Simulation summary

With r²SCAN, we obtain for Be in P63/mmc a DOS within ~0.2 eV of EF of 0.064 states/eV per atom and an energy relative to bcc of -100.8 meV/atom.
Calculations on an isolated sheet of InS (fixed InSe cell) with HSE06@PBE yield an electron affinity χ of 4.92 eV.
With SevenNet-l3i5 (machine-learned potential), we obtain for K2S2O4ClF in No. 6 (under uniaxial strain of -2% in the [100] direction) an energy difference ΔE with respect to the unstrained lattice of 0.439 meV/atom and a longitudinal stress in uniaxial tension (+) or compression (−) of -0.320 GPa.
Calculations on Al4Se3S in No. 156 (under uniaxial strain of -1% in the [11-20] direction) with PBE+D3(BJ) yield an average volume per atom of 23.6 Å^3/atom.
With SevenNet-l3i5 (machine-learned potential), we obtain for Ru2Cu3 in No. 166 a C44 of 35.47 GPa, a ν (Hill average) of 0.372, a polycrystalline longitudinal sound velocity of 4.885 km s⁻¹, a vt (polycrystal) of 2.207 km s⁻¹ and a Debye temperature from elastic constants of 315.0 K.
With GGA-PBEsol, we obtain for Ni2SnBi in P-6m2 a ΔEf of -0.18 eV atom⁻¹.
With GGA-PBEsol, we obtain for BaCo2Bi2O in P4/mmm (-2.25% biaxial strain in the (001) plane, other dimensions held) a calculated energy band gap of 0.00 eV.
Calculations on FeIrNi2 in No. 25 (under 12 GPa pressure) with GGA-PBE yield an average volume per atom of 11.6 Å^3/atom.
Calculations on SrVAs2 in No. 139 with GGA-PBEsol yield a D_calc of 5.734 g/cm^3, a mean nearest-neighbour distance of 2.705 Å, an a of 3.803 Å, a lattice parameter c of 23.10 Å and a mean first-shell distance ⟨R⟩ for the As site of 2.803 Å.
Calculations on an isolated sheet of GeBiSbTe4 with HSE (remark: doubtful) yield an E_vac − E_VBM of 4.85 eV.
With GGA-PBE, we obtain for Li3AuB4C4 in No. 10 (fixed Li3AgB4C4 cell) a DOS within ~0.4 eV of EF of 0.051 states/eV per atom.
When PbSe (Fm-3m) is measured, the smallest direct gap is 0.29 eV (rocksalt, 300 K). With HSE06@PBE, we obtain for clausthalite (PbSe) a calculated Eg^dir of 0.757 eV.
In experiments on Bi2Se2Te (R-3m), the formation enthalpy is -128 kJ/mol, or -0.265 eV/atom. Calculations on skippenite (Bi2Se2Te) in No. 166 with LDA yield a ΔEf of -0.31 eV atom⁻¹.
Calculations on TiPtSiGe in No. 31 (under uniaxial strain of +2% in the [100] direction) with GGA-PBE yield a calculated energy band gap of 0.00 eV.
Calculations on an isolated sheet of ZnSnBr6 (+1% equibiaxial in-plane strain) with r²SCAN yield an E_vac − E_VBM of 7.48 eV.
Calculations on Al3AgSn in No. 8 (under 2.5 GPa pressure) with GGA-PBE yield a calculated energy band gap of 0.00 eV.
Calculations on CuPtAsI in No. 156 with r²SCAN yield a DOS within ~0.2 eV of EF of 0.562 states/eV per atom and a ⟨vF⟩ of 3.604 10⁵ m/s.
Calculations on GeSi4 in No. 160 with GGA-PBEsol yield a calculated Eg^dir of 1.218 eV.
Calculations on EuPt4B in No. 191 with PBE+U yield a largest local spin magnetic moment μ_spin of 6.700 μB.
With MACE-MPA-0 (machine-learned potential), we obtain for Ga3PAs2 in No. 8 (under uniaxial strain of -2% in the [010] direction) a minimum optical phonon frequency ω_min at the Γ point (imaginary modes negative) of 68.33 cm-1.
With r2SCAN+rVV10, we obtain for SnGeSTe in R3m (+1.12% shear strain between [1-100] and [0001]) (remark: doubtful) a directionally averaged hole effective mass (harmonic mean) of 0.117 m_e.
With vdW-DF-C09, we obtain for Co2Ag2In3Al3 in No. 6 (biaxial ε∥ = -1.5%, (001) plane) (remark: doubtful) a DOS within ~0.2 eV of EF of 0.328 states/eV per atom and an energy difference ΔE with respect to the unstrained lattice of 3.666 meV/atom.
Calculations on TaW2Mo2 in No. 12 (biaxial ε∥ = +1.6%, (001) plane) with r²SCAN yield an average volume per atom of 16.5 Å^3/atom.
With LDA, we obtain for NbSSe in R3m (remark: doubtful: it includes the strain energy of another functional's geometry) a ΔEf of -1.08 eV atom⁻¹.
With HSE, we obtain for BeCdNBr in P3m1 (at 5 GPa) a calculated Eg^dir of 1.718 eV.
When PtSn4 (Ccce) is measured, a = 6.426, b = 11.381, c = 6.397 Å (diffraction, on the paper's own axes). Calculations on PtSn4 in No. 68 with r²SCAN yield an a of 6.469 Å, a unit cell dimension b of 11.53 Å, a lattice parameter c of 6.436 Å, a D_calc of 9.273 g/cm^3, a mean nearest-neighbour distance of 2.801 Å and a shortest Sn nearest-neighbour distance of 2.801 Å.
Calculations on In3GaSe4 in No. 156 with LDA (remark: doubtful: it includes the strain energy of another functional's geometry) yield a ΔEf of -0.50 eV atom⁻¹.
Calculations on AlBN2 in Cm with r²SCAN (remark: doubtful: it includes the strain energy of another functional's geometry) yield a ΔEf of -1.12 eV atom⁻¹.
With PET-OMAD-S (machine-learned potential), we obtain for Al3Ga3WO12 in R3 an average volume per atom of 9.5 Å^3/atom.
Calculations on an isolated sheet of MoS2 (+1% equibiaxial in-plane strain) with LAK yield an E_vac − E_VBM of 6.14 eV.
With HSE06@PBE, we obtain for Zn4Te3S in No. 8 a calculated energy band gap of 1.50 eV.
As measured, unstrained V2AlC (MAX phase, P63/mmc) has a band gap of 0 eV (a metal, no gap). Calculations on 211 MAX phase V2AlC (under uniaxial strain of +3% in the [0001] direction) with r²SCAN yield a calculated energy band gap of 0.00 eV.